With PBEsol, we obtain for RuCuAl12 (space group Amm2, no. 38) a DOS within ~0.4 eV of E_F of 0.416 states/eV per atom.
Calculations on VAl5 (space group R-3c, no. 167) (under biaxial strain of +2% in the (0001) plane) with r2SCAN yield a DOS within ~0.4 eV of E_F of 0.343 states/eV per atom.
Calculations on VW2CN2 (space group P3m1) (at 2 GPa) with r2SCAN yield a DOS within ~0.4 eV of E_F of 0.531 states/eV per atom.
Calculations on Co3NiSi8 (space group C2/m) with PBEsol yield a DOS within ~0.4 eV of E_F of 0.281 states/eV per atom.
Calculations on NiAgAl3 (space group P3m1, no. 156) (under biaxial strain of +3.6% in the (0001) plane) with r2SCAN+rVV10 yield a DOS within ~0.4 eV of E_F of 0.205 states/eV per atom, a strain energy per atom of 32.11 meV/atom and a mean biaxial stress (tension positive) of 8.726 GPa.
With PBEsol, we obtain for C14 ZrOs2 (under biaxial strain of -2.4% in the (0001) plane) a DOS within ~0.4 eV of E_F of 0.811 states/eV per atom, a strain energy per atom of 31.70 meV/atom and a mean biaxial stress (tension positive) of -13.26 GPa.
Calculations on TaNb5N6 (space group Imm2, no. 44) with PBEsol yield a DOS within ~0.4 eV of E_F of 0.148 states/eV per atom.
With PBE, we obtain for Fe2Al (space group Cmmm, no. 65) a DOS within ~0.4 eV of E_F of 0.750 states/eV per atom and a largest on-site spin moment of 1.992 μB.
Calculations on In3NAsSb (space group P3m1) (at 0.5 GPa) with PBEsol yield a DOS within ~0.4 eV of E_F of 0.153 states/eV per atom.
Calculations on Hf5N5O2 (space group C2/m, no. 12) with r2SCAN yield a DOS within ~0.4 eV of E_F of 0.101 states/eV per atom.
Calculations on Ge3Si5C4 (space group Pm, no. 6) (+2.4% biaxial strain in (100), no Poisson relaxation) with PBE yield a DOS within ~0.4 eV of E_F of 0.180 states/eV per atom and a mean biaxial stress (tension positive) of 5.437 GPa.
Calculations on Zr2CN (space group Fd-3m) with LDA yield a DOS within ~0.4 eV of E_F of 0.259 states/eV per atom.
With PBE, we obtain for MnFeNi2 (space group Pmmm, no. 47) (under biaxial strain of -3.6% in the (001) plane) a DOS within ~0.4 eV of E_F of 0.978 states/eV per atom and a largest on-site spin moment of 2.734 μB.
With r2SCAN, we obtain for Zn3SeTe2 (space group C2/m, no. 12) a DOS within ~0.4 eV of E_F of 0.249 states/eV per atom.
With r2SCAN, we obtain for FeSe (space group Cmme) (+1.5% biaxial strain in the (001) plane, other dimensions held) a DOS within ~0.4 eV of E_F of 0.304 states/eV per atom and a largest on-site spin moment of 2.761 μB.
Calculations on TaNbSSe3 (space group P3m1, no. 156) (under biaxial strain of +1.5% in the (0001) plane) with LDA (remark: doubtful) yield a DOS within ~0.4 eV of E_F of 0.696 states/eV per atom.
With r2SCAN, we obtain for Ge3Sb2Se3Te3 (space group C2/m, no. 12) a DOS within ~0.4 eV of E_F of 0.211 states/eV per atom.
With PBEsol, we obtain for Cr2Te3 (space group P-31c) a DOS within ~0.4 eV of E_F of 0.415 states/eV per atom, a spin polarization near E_F of 54.83 % and a largest on-site spin moment of 3.056 μB. As measured, Cr2Te3 (P-31c) has an ordered moment of 2.78 μB (for Cr, the largest of three Cr sites, by neutron scattering, on a single crystal).
Calculations on W5Mo2N7 (space group P-6m2, no. 187) (sheared by +3% between the [0001] and [11-20] axes) with PBEsol yield a DOS within ~0.4 eV of E_F of 0.522 states/eV per atom, a strain energy per atom of 3.289 meV/atom and a σ_shear of 3.257 GPa.
With RPBE, we obtain for AgCuAu2Sn2 (space group Cmcm, no. 63) (under biaxial strain of +2.4% in the (001) plane) a DOS within ~0.4 eV of E_F of 0.376 states/eV per atom and a mean biaxial stress (tension positive) of 1.729 GPa.
Calculations on Mo3ReS4Se4 (space group P3m1, no. 156) (at 2 GPa) with LDA yield a DOS within ~0.4 eV of E_F of 0.241 states/eV per atom and a largest on-site spin moment of 0.001 μB.
With PBE, we obtain for Co3Ni2Si10 (space group C2/m, no. 12) (sheared by +2.25% between the [010] and [001] axes) a DOS within ~0.4 eV of E_F of 0.207 states/eV per atom.
Calculations on HfNbV2S8 (space group P2/m) with SCAN (remark: doubtful: the cells may differ in a second way, such as a distortion that only some of them made, so their differences needn't come from the stated change) yield a DOS within ~0.4 eV of E_F of 0.591 states/eV per atom.
With PBE, we obtain for copper pyroarsenate (space group C2/m, no. 12) a DOS within ~0.4 eV of E_F of 0.167 states/eV per atom, a spin polarization near E_F of -2.65 % and a largest on-site spin moment of 0.584 μB.